Calculated properties

[r2SCAN+D3(BJ)] Ga3AlN4 [P3m1, trigonal]: calculated band-gap energy = 2.84 eV; vs expt.: Ga3AlN4 (alloy, P63mc): band gap 3.95 eV (film, 106 nm, 300 K, spectroscopic ellipsometry)
[PET-OMat-S (machine-learned potential)] Cs4HfSnCl12 [R-3m, rhombohedral], +3% biaxial strain in the (10-10) plane: total energy per atom referenced to zero strain = 2.794 meV atom⁻¹, mean in-plane stress σ∥ (positive = tensile) = 0.409 GPa
[DFT (PBEsol)] HgPb [P-6m2, hexagonal] (remark: without LO-TO splitting): highest-frequency Γ mode without LO–TO splitting = 90 1/cm
[DFT (PBE)] SmMn4Ni6Ga2 [P4/nmm, tetragonal]: lattice constant a = 8.595 angstrom, lattice parameter c = 4.838 angstrom
[WC] Hf3ZrC4 [Pm-3m]: mean density of states in a window of roughly ±0.2 eV centred on EF = 0.131 states/eV per atom
[DFT (PBE)] ScAlN2 [R-3m, rhombohedral], -1% biaxial strain in the (11-20) plane: lowest optical phonon frequency at Γ (imaginary shown as negative) = 212.3 1/cm
[GW (G₀W₀@PBE)] NaNO3 [R3m]: calculated band-gap energy = 6.82 eV
[DFT (PBEsol)] HgTe [P3221]: ΔEf = -0.13 eV atom⁻¹; vs expt.: HgTe (F-43m): formation enthalpy -7.6 kcal/mol, or -0.165 eV/atom (298 K)
[DFT (PBE)] Y2SSe2 [P-6m2, hexagonal]: lattice constant a = 4.376 angstrom, lattice parameter c = 9.061 angstrom, ρ_calc = 4.064 g/cm3, avg. NN distance rNN = 2.775 angstrom
[PBEsol+D3(BJ)] GeSi2O6 [C222, orthorhombic], +1.6% biaxial strain in the (010) plane, other dimensions held (remark: doubtful): harmonic average of the effective mass of holes over crystal directions = 4.667 m_e
[DFT (PBEsol)] TiCo [Pm-3m] (remark: not the ground state): average vF = 3.224 10⁵ m/s, spin polarization near the Fermi level = 16.33 %, largest atomic spin magnetic moment = 0.750 Bohr magnetons, ΔE (vs. P-6m2 phase) = -369.3 meV atom⁻¹
[DFT (PBE)] Sn5Si9 [R3m, rhombohedral]: volume per atom = 25.5 A^3/atom
[HSE06@PBE] BaPbAsI [Pmm2]: calculated band-gap energy = 0.55 eV
[vdW-DF] TaNb3AsP3 [Cm, monoclinic], +3% biaxial strain in the (001) plane, other dimensions held (remark: doubtful): mean density of states in a window of roughly ±0.2 eV centred on EF = 0.162 states/eV per atom
[DFT (PBE)] Pb3STe2 [P-3m1]: lattice constant a = 4.509 angstrom, lattice parameter c = 11.05 angstrom, ρ_calc = 7.756 g/cm3, avg. NN distance rNN = 3.156 angstrom
[HSE06+D3(BJ)] ZnSe [P4/nmm], +1.5% biaxial strain in the (001) plane: calculated band-gap energy = 2.37 eV; vs expt.: unstrained ZnSe (phase not stated): band gap 2.8 eV (77 K)
[DFT (PBE)] Pb4SeTe3 [P3m1, trigonal]: harmonic average of the effective mass of holes over crystal directions = 0.378 m_e
[hybrid DFT (HSE06)] beta-Si3N4, started as P63/m: calculated band-gap energy = 5.71 eV; vs expt.: Si3N4 (amorphous): band gap 5.0 eV (approximate value)
[DFT (LDA)] wurtzite GaAs: harmonic average of the effective mass of holes over crystal directions = 0.082 m_e; vs expt.: GaAs (F-43m): hole mass 0.5 m_e (298 K)
[DFT (LDA)] Rb6BiAs [P4/mmm, tetragonal]: Voigt–Reuss–Hill shear modulus = 9.90 GPa, E_Hill = 25.42 GPa, single-crystal elastic constant C11 = 37.83 GPa, single-crystal elastic constant C12 = 4.07 GPa, single-crystal elastic constant C13 = 17.00 GPa
[SevenNet-0+D3(BJ) (machine-learned potential)] GaB5N6 [P-62m, hexagonal], -1.6% biaxial strain in the (11-20) plane (remark: doubtful: it relaxed to a cell whose proportions differ from the given one's by over 8%): volume per atom = 10.1 A^3/atom
[DFT (PBEsol)] rhombohedral KNbO3 [R3m, rhombohedral]: electron band mass = 0.67 m_e
[DFT (PBEsol)] Ga2NP [P3m1, trigonal], +2.4% uniaxial strain along [0001] (remark: without LO-TO splitting): highest-frequency Γ mode without LO–TO splitting = 541 1/cm
[DFT (r2SCAN)] ZrAlInC [P-6m2]: mean density of states in a window of roughly ±0.2 eV centred on EF = 0.513 states/eV per atom
[DFT (PBE)] RbLiSr2Cl6 [P4/mmm, tetragonal], at 3 GPa: volume per atom = 32.6 A^3/atom
[PET-OMAD-S (machine-learned potential)] TaNbC2 [P-6, hexagonal]: Voigt–Reuss–Hill shear modulus = 120.7 GPa, E_Hill = 314.6 GPa, single-crystal elastic constant C11 = 397.9 GPa, single-crystal elastic constant C12 = 216.6 GPa, single-crystal elastic constant C13 = 148.7 GPa, single-crystal elastic constant C33 = 586.9 GPa
[GW (G₀W₀@PBE)] MgSiN2 [R3m, rhombohedral]: calculated direct band gap = 3.183 eV; vs expt.: MgSiN2 (Pna21): smallest direct gap 6.35 eV (film, optical transmittance)
[DFT (PBEsol)] In2Ga3As5 [I-4m2, tetragonal], +0.75% uniaxial strain along [110]: lowest optical phonon frequency at Γ (imaginary shown as negative) = 45.20 1/cm
[DFT (PBE)] CoNi21InSi6 [F-43m, cubic]: ΔEf = -0.23 eV atom⁻¹
[LDA (VWN)] MgZnO2 [Pmma, orthorhombic], -1% biaxial strain in the (100) plane: calculated direct band gap = 2.379 eV; vs expt.: MgZnO2 (alloy, P63mc): band gap 4.5 eV (film)
[GFN1-xTB (tight binding)] Co3Ni2Si10 [C2/m, monoclinic]: volume per atom = 14.1 A^3/atom
[DFT (PBE)] InSe, two-dimensional crystal, +2% uniaxial strain along a shortest lattice vector: harmonic average of the effective mass of holes over crystal directions = 0.689 m_e, total energy per atom referenced to zero strain = 1.947 meV atom⁻¹, uniaxial stress (tension positive) = 0.525 N/m